First-principles data

- tetragonal TiGaAl2Sb2As2 in P-4m2, (2,2) superlattice: PET-OMat-S (machine-learned potential) ΔEf -0.2 eV per atom
- tetragonal Cu-Ir compound CuIr in P4/mmm, (1,1) superlattice: PBE calculated density 15.80 g/cm³, mean NN distance 2.663 angstrom, lattice parameter along the a axis 2.679 angstrom, c 3.745 angstrom, mean separation ⟨d⟩ between iridium and its 12 closest neighbors 2.668 angstrom, mean separation ⟨d⟩ between copper and its 12 closest neighbors 2.668 angstrom
- Sn2Ge2S4Se3Te in P3m1, 2 + 2 superlattice: r2SCAN+rVV10 density of electronic states g(E) within roughly 0.4 eV on either side of the Fermi level 0.202 states/eV per atom
- cubic niobium gallium antimonide (Nb6GaSb) in Pm-3, (1,1) superlattice: LDA (remark: doubtful) density of electronic states g(E) within roughly 0.4 eV on either side of the Fermi level 1.059 states/eV per atom
- monoclinic ordered Hf0.5Zr0.5NbSe4 in P2/m: r2SCAN+D3(BJ) mean separation ⟨d⟩ between niobium and its 6 closest neighbors 2.616 angstrom
- tetragonal perovskite PbTiO3: MACE-MPA-0+D3(BJ) (machine-learned potential) ΔEf -2.5 eV per atom; vs experiment: formation enthalpy = -1191 kJ/mol, or -2.468 eV/atom (single crystal, 298 K, Knudsen effusion mass spectrometry with DSC heat capacities)
- rhombohedral Mo2P2O in R-3m: PBEsol atomic volume 18 A^3/atom
- orthorhombic Fe-Co-Ag compound Fe2CoAg in Pmmm: PBEsol magnetization M 1.8 μB/atom